First-principles data

## AuGeP₂ in I4̄2d, No. 122
MACE-MPA-0 (machine-learned potential) results
cell volume per atom: 20.9 Å³ per atom

## HgSnYb in P6₃mc, No. 186, +2% biaxial strain in the (0001) plane
HSE06 results
cell volume per atom: 27.2 Å³ per atom

## S₂SeTe₂Zn₅ in Cm, No. 8
Stillinger-Weber (force field) results
cell volume per atom: 23.9 Å³ per atom

## Ba2Ag3In in Cm
r²SCAN results
cell volume per atom: 29.2 Å³ per atom

## Cu2InGaS4 in I-4
MACE-MPA-0 (machine-learned potential) results
cell volume per atom: 20.5 Å³ per atom

## C₂NbV₂ in R3̄m, No. 166
r²SCAN results
cell volume per atom: 11.1 Å³ per atom

## ordered ZnS₀.₆Te₀.₄ in Imm2, No. 44
Stillinger-Weber (force field) results
cell volume per atom: 23.3 Å³ per atom

## AlGaPSb in Pmm2, No. 25
PET-MAD-S 1.6 (machine-learned potential) results
cell volume per atom: 24.5 Å³ per atom

## In₂PbSn in I4̄m2, No. 119, -1% uniaxial strain along [010]
LDA results
cell volume per atom: 26.2 Å³ per atom

## I₄Li₂Pb in C2/m, No. 12
SCAN results
cell volume per atom: 37.8 Å³ per atom

## Ga₃La₄Si₅ in Cm, No. 8
PET-OMat-S (machine-learned potential) results
cell volume per atom: 22.4 Å³ per atom

## Hf₂PTi₂ in P3̄m1, No. 164
MACE-MPA-0 (machine-learned potential) results
cell volume per atom: 19.2 Å³ per atom

## CaLi₂SSiTe₃ in Cm, No. 8
PET-OMat-S (machine-learned potential) results
cell volume per atom: 27.1 Å³ per atom

## Al₂As₂GaInSb₂ in Pm, No. 6
r²SCAN results
cell volume per atom: 27.3 Å³ per atom

## AlCuNiZr in F4̄3m, No. 216
SOGGA11 results
cell volume per atom: 15.3 Å³ per atom

## TiCo2Ge in Fm-3m, +1% biaxial strain in the (110) plane
PBEsol results
cell volume per atom: 12.1 Å³ per atom

## K2ThCu2S4 in C2/m
HISS results
cell volume per atom: 23.4 Å³ per atom

## B19 AuTi, +1% biaxial strain in the (001) plane
r²SCAN results
cell volume per atom: 17.0 Å³ per atom
measured: unstrained AuTi (Pm-3m): volume 17.23 Å³/atom (diffraction)

## GeO₈Y₄ in C2/m, No. 12
MACE-MPA-0 (machine-learned potential) results
cell volume per atom: 14.4 Å³ per atom

## NiSc in Pm3̄m, No. 221
r²SCAN results
cell volume per atom: 15.6 Å³ per atom
measured: volume 15.94 Å³/atom (diffraction)

## Al₂NP in P3m1, No. 156, at 5 GPa
vdW-DF3-opt1 results
cell volume per atom: 14.6 Å³ per atom

## Ca₂LaNbO₆ in C2/m, No. 12
WC results
cell volume per atom: 14.1 Å³ per atom

## B₂SeTeZr₄ in P6̄m2, No. 187
PBEsol results
cell volume per atom: 17.8 Å³ per atom

## GaGeIO6 in P312
SevenNet-l3i5 (machine-learned potential) results
cell volume per atom: 12.5 Å³ per atom